{"formula": "Zr2N2Se", "sg": "P6_3/mmc", "case": "ε_biax = +1% in the (0001) plane, all other strains zero", "xc": "r2SCAN meta-GGA", "E_strain [meV per atom]": 3.738, "mean biaxial stress (tension positive) [GPa]": 3.788}
{"formula": "Co2CaB2N", "sg": "I4/mmm", "xc": "DFT (PBEsol)", "mean density of states in a window of roughly ±0.4 eV centred on EF [states/eV per atom]": 0.667, "electron spin polarization in an energy window around EF [%]": -27.34, "maximum spin magnetic moment on a single atom [μB]": 0.295}
{"formula": "SnRu", "sg": "P6_3/mmc", "xc": "HISS", "remark": "without LO-TO splitting", "ω_max(Γ) [cm^-1]": 206}
{"formula": "TaLuN2", "sg": "P6_3/mmc", "xc": "DFT (PBEsol)", "compression modulus [GPa]": 278}
{"formula": "chalcostibite CuSbS2", "sg": "Pnma", "xc": "HSE06 hybrid DFT", "computed minimum direct band gap [eV]": 1.605, "measured": "smallest direct gap = 1.6 eV (300 K, optical absorption)"}
{"formula": "PbIn2GeI4Br2", "sg": "Cm", "xc": "HISS", "average electron effective mass [m0]": 0.45}
{"formula": "In2Li2Se3Te", "sg": "C2", "xc": "DFT (PBEsol)", "average electron effective mass [m0]": 0.20}
{"formula": "VNbSc2O7", "sg": "Cm", "xc": "LAK", "magnetic moment per atom [Bohr magnetons per atom]": 0.18}
{"formula": "AlNiZnHf", "sg": "P6_3mc", "xc": "r2SCAN meta-GGA", "mean density of states in a window of roughly ±0.2 eV centred on EF [states/eV per atom]": 0.328}
{"formula": "K4Br2IClF4", "sg": "Amm2", "xc": "DFT (PBEsol)", "aggregate shear-wave velocity VS [km s⁻¹]": 1.370, "θD^el [K]": 159.4}
{"formula": "InNaI4", "sg": "I-4", "xc": "DFT (PBEsol)", "remark": "doubtful: it relaxed to a cell whose proportions differ from the given one's by over 8%", "directionally averaged hole effective mass (harmonic mean) [m0]": 1.195, "elastic modulus C11 [GPa]": 5.69, "elastic modulus C12 [GPa]": 2.60, "elastic modulus C13 [GPa]": 4.09, "elastic modulus C33 [GPa]": 4.19}
{"formula": "Si2Ge3C", "sg": "Imm2", "xc": "r2SCAN meta-GGA", "formation energy from the elements [eV atom⁻¹]": 0.30}
{"formula": "CaBa2GeTe4", "sg": "P2/m", "xc": "r2SCAN meta-GGA", "remark": "doubtful", "average electron effective mass [m0]": 0.43}
{"formula": "IrTl4O4", "sg": "C2/m", "xc": "HSE06 hybrid DFT", "magnetic moment per atom [Bohr magnetons per atom]": 0.33}
{"formula": "SnThK2Se2S2", "sg": "P2/m", "xc": "rev-vdW-DF2", "ΔE_mix vs. P2/m K2ThSnSe4 and P2/m K2ThSnS4 [meV per atom]": 21.65}
{"formula": "AlInPSb", "sg": "Pmm2", "xc": "DFT (PBEsol)", "computed electronic band gap [eV]": 0.25}
{"formula": "CdNaCs2F6", "sg": "Fm-3m", "case": "pressurized to 4 GPa", "xc": "optPBE-vdW", "remark": "doubtful: the average over energy may be far from the value at the Fermi level itself, and can even change the other way", "mean density of states in a window of roughly ±0.2 eV centred on EF [states/eV per atom]": 0.860}
{"formula": "Ga2PN", "sg": "P4/mmm", "case": "+2.4% biaxial strain in the (001) plane, other dimensions held", "xc": "HSE06 hybrid DFT", "mean density of states in a window of roughly ±0.2 eV centred on EF [states/eV per atom]": 0.371, "average band velocity magnitude at EF [10⁵ m/s]": 5.318, "E_strain [meV per atom]": 14.96, "mean biaxial stress (tension positive) [GPa]": 6.813}
{"formula": "PdAu3", "sg": "Pmm2", "xc": "DFT-LDA", "remark": "doubtful: it includes the strain energy of another functional's geometry", "formation energy from the elements [eV atom⁻¹]": -0.02, "measured": "PdAu3 (alloy, Fm-3m): formation enthalpy = -32 kJ/mol (298 K, direct reaction calorimetry)"}
{"formula": "Ga4AuRu2", "sg": "I4/mmm", "xc": "HISS+SOC", "mean density of states in a window of roughly ±0.2 eV centred on EF [states/eV per atom]": 0.297}
{"formula": "Cu3Cs3As2", "sg": "R-3m", "xc": "DFT-LDA", "formation energy from the elements [eV atom⁻¹]": -0.27}
{"formula": "Ga2InSc3N6", "sg": "Pmmm", "xc": "DFT (PBEsol)", "volume per atom [Å3/atom]": 10.9}
{"formula": "GaCa3O", "sg": "Pm-3m", "case": "-1.6% (001) biaxial strain", "xc": "MACE-MPA-0 (machine-learned potential)", "E_strain [meV per atom]": 2.722, "mean biaxial stress (tension positive) [GPa]": -1.269}
{"formula": "ZrS2", "sg": "Fd-3m", "xc": "DFT-LDA", "remark": "doubtful: the gap is so narrow that the bands may be crossed or inverted", "computed electronic band gap [eV]": 0.13, "measured": "ZrS2 (C6, P-3m1): band gap = 1.68 eV (indirect)"}
{"formula": "Co2BaGe2", "sg": "I4/mmm", "xc": "PBEsol+DMFT", "highest long-lived on-site d-electron moment in the paramagnetic (PM) phase [μB]": 0.103, "largest instantaneous d-shell moment m_inst [μB]": 1.399, "quasiparticle mass enhancement 1/Z": 1.262}
{"formula": "NbTaSnS6", "sg": "Cm", "xc": "revTPSS", "remark": "doubtful: it includes the strain energy of another functional's geometry", "formation energy from the elements [eV atom⁻¹]": -0.65}
{"formula": "BiSbTe2I2", "sg": "Pm", "xc": "vdW-DF3-opt2", "volume per atom [Å3/atom]": 37.0}
{"formula": "Hg2AgI5", "sg": "P1", "xc": "rev-vdW-DF2", "formation energy from the elements [eV atom⁻¹]": -0.48}
{"formula": "Sn2AgCu2", "sg": "P-3m1", "xc": "r2SCAN meta-GGA", "remark": "doubtful", "mean density of states in a window of roughly ±0.2 eV centred on EF [states/eV per atom]": 0.375}
{"formula": "Mo2SrBaO8", "sg": "I-4m2", "xc": "PET-MAD-S 1.6 (machine-learned potential)", "elastic modulus C44 [GPa]": 17.31, "Poisson's ratio (Hill)": 0.338, "longitudinal sound speed in the polycrystalline material [km s⁻¹]": 4.661, "aggregate shear-wave velocity VS [km s⁻¹]": 2.305, "θD^el [K]": 294.2}
{"formula": "WNb2CN2", "sg": "Amm2", "xc": "HSE06 hybrid DFT", "formation energy from the elements [eV atom⁻¹]": -0.72}
{"formula": "Ga3AgAs2Te2", "sg": "P-4m2", "xc": "PET-MAD-S 1.6 (machine-learned potential)", "G_Hill [GPa]": 24.83, "Young's modulus (Voigt–Reuss–Hill average) [GPa]": 64.38, "elastic modulus C11 [GPa]": 93.69, "elastic modulus C12 [GPa]": 21.53, "elastic modulus C13 [GPa]": 40.44, "elastic modulus C33 [GPa]": 83.40}